Q: What does HSEsol give for Ba4F4BrClI2 in I4mm, #107 (remark: doubtful: it includes the strain energy of another functional's geometry)?
A: The energy of mixing from Ba2F2BrI and Ba2F2ClI in the P4mm structure is 1.085 meV/atom.

Q: What does PBEsol give for lead at the magnesium position (Pb_Mg) (10-fold site) in Mg4AlSb in R-3m, #166 (site fraction 1/16)?
A: The lattice constant a is 4.701 Å, the lattice constant c is 23.82 Å, the mean distance from the doped site to its 10 nearest neighbours is 3.157 Å and the change in volume per atom is 1.343 %.

Task: estimate the r2SCAN result for zinc at the silicon position (Zn_Si) (next to 4 Pd and 4 Pt) in Pt2Pd2GeSi in Cm, #8 (site fraction 1/6).
Answer: density of states within about 0.4 eV of the Fermi level 0.348 states/eV per atom

Q: What does PBEsol give for a neutral missing oxygen atom (v_O) (next to 3 Ga and 1 Zn) in MgZnGa4O8 in F-43m, #216 (supercell size: 28 atoms)?
A: The mean outward shift of the defect site's first shell of neighbours is -0.096 Å and the largest shift of a host atom is 0.341 Å.

Task: estimate the PBEsol result for the (0001) face of Fe2S3 in R-3c, #167 (9.1-Å-thick slab) (remark: doubtful).
Answer: surface energy 1.47 J/m2

Task: estimate the PET-OMat-S (machine-learned potential) result for AgCrSeTe in R3m.
Answer: bulk modulus 43 GPa

Task: estimate the PBE result for Mg2ZnO3 in C2/m, #12.
Answer: lattice constant a 5.245 Å, lattice constant b 9.078 Å and lattice constant c 5.235 Å

Task: estimate the LDA result for the (110) face of zinc-blende GaSb in F-43m, #216 (11.0-Å-thick slab) (remark: doubtful: it includes the strain energy of another functional's geometry).
Answer: surface energy 0.64 J/m2

Task: estimate the SevenNet-0 (machine-learned potential) result for the (100) face of PtNiGeSi in Pmn2_1, #31 (5.3-Å-thick slab).
Answer: surface energy 1.02 J/m2

Task: estimate the PBE result for the (10-10) face of PtCuSn2 in P-3m1, #164 (3.5-Å-thick slab).
Answer: work function 4.35 eV

Task: estimate the PBE result for Mg7ZnS6SeTe in Cm.
Answer: electron effective mass 0.23 m_e

Task: estimate the r2SCAN result for Y2AlSi2 in Immm.
Answer: formation energy -0.79 eV/atom

Q: What does vdW-DF-C09 give for a neutral Se vacancy (site 2 of 2) in IrSeTe in R3 (24-atom cell, from the pure elements) (remark: doubtful: it includes the strain energy of another functional's geometry)?
A: The formation energy is 2.34 eV.

Q: What does PBEsol give for the (100) face of CrCS in Pmn2_1, #31 (7.2-Å-thick slab) (remark: doubtful: the cell's symmetry or starting geometry may have kept it from a lower structure)?
A: The surface energy is 1.05 J/m2.

Task: estimate the PBE result for gallium at the zinc position (Ga_Zn) in ordered Mg0.5Zn0.5F2 in Cmmm, #65 (site fraction 1/4) (remark: doubtful: the moment doesn't fit the electron count, so bands are partly filled on this k-mesh).
Answer: net spin moment of the cell 0.652 μB and largest spin moment on one atom 0.315 μB

Q: What does GW (G0W0@PBEsol) give for alpha-BeCl2 in Ibam?
A: The computed band gap is 9.17 eV.

Task: estimate the HSE06@PBE result for a sheet of GeBiSbTeSe3 (remark: doubtful).
Answer: ionization potential 5.95 eV

Task: estimate the WC result for CsCl-type PdCu.
Answer: mean Fermi velocity 3.639 10⁵ m/s

Task: estimate the PBE result for molybdenum at the manganese position (Mo_Mn) in Mn2AlB2 MAB phase (site fraction 1/10).
Answer: density of states within about 0.4 eV of the Fermi level 0.558 states/eV per atom, spin polarisation near the Fermi level 23.19 %, net spin moment of the cell 3.56 μB and largest spin moment on one atom 0.591 μB

Q: What does HSE06 give for scandium at the thorium position (Sc_Th) in BaThBr6 in Pmma, #51 (site fraction 1/4)?
A: The computed widest gap near the Fermi level is 3.085 eV, the net spin moment of the cell is 1 μB and the largest spin moment on one atom is 0.120 μB.

Task: estimate the vdW-DF2 result for a two-dimensional crystal of delta-GaSe (number of layers: 3).
Answer: electron affinity 4.27 eV
Measurements on GaSe (phase not stated) find an electron affinity of 3.35 eV.

Task: estimate the HSE06@PBE result for the (010) face of Ta2O5 in Cmmm, #65 (13.0-Å-thick slab).
Answer: computed band gap 2.84 eV
Measurements on bulk Ta2O5 (Amm2) find a band gap of 4.0 eV (powder, diffuse reflectance).

Task: estimate the HSE06@PBE result for a sheet of InGaSSe in R3m (1 layer).
Answer: computed smallest direct gap 2.169 eV

Q: What does AM05 give for the (010) face of Pb3Se2Te in C2/c, #15 (19.8-Å-thick slab)?
A: The electron affinity is 4.14 eV.

Task: estimate the PBEsol result for the (010) face of Ca2SnO4 in Pbam, #55 (9.7-Å-thick slab).
Answer: surface energy 1.30 J/m2

Task: estimate the LDA result for a neutral missing niobium atom (v_Nb) in Nb2CP MAX phase (32-atom supercell, elemental reference states) (remark: doubtful: it includes the strain energy of another functional's geometry).
Answer: formation energy 4.31 eV

Q: What does LDA give for a two-dimensional crystal of Mo4SSeTe6 in Pm, #6 (1L) (remark: doubtful)?
A: The work function is 4.90 eV.

Task: estimate the PBEsol result for germanium at the phosphorus position (Ge_P) (site 2 of 3) in ordered Ga0.8Al0.2P in I-4m2, #119 (20% Ge substitution).
Answer: lattice constant a 3.821 Å, lattice constant c 28.42 Å, mean distance from the doped site to its 4 nearest neighbours 2.503 Å and change in volume per atom 2.842 %

Q: What does PBEsol give for Si substituting for B in CuBS2 in I-42d (under +0.5% of biaxial strain in the (001) plane (on the ordered crystal's own axes), 12.5% Si)?
A: The lattice constant a is 4.963 Å, the lattice constant c is 9.182 Å, the mean distance from the doped site to its 4 nearest neighbours is 2.155 Å and the change in volume per atom is 1.976 %.

Q: What does PBEsol give for the (11-20) face of CoAg2Sn2 in P-6m2, #187 (4.4-Å-thick slab)?
A: The mean distance to the nearest neighbour is 2.642 Å, the distance between the film's outermost nuclei is 2.555 Å and the shortest distance between two atoms is 2.545 Å.

Q: What does vdW-DF-cx give for the (010) face of ordered In0.75Ga0.25Sb in Cm, #8 (6.9-Å-thick slab) (remark: doubtful: it includes the strain energy of another functional's geometry)?
A: The surface energy is 0.54 J/m2.

Q: What does PBE give for Ge in P4_32_12, #96?
A: The computed widest gap near the Fermi level is 0.333 eV and the computed gap between filled and empty levels is 0.333 eV.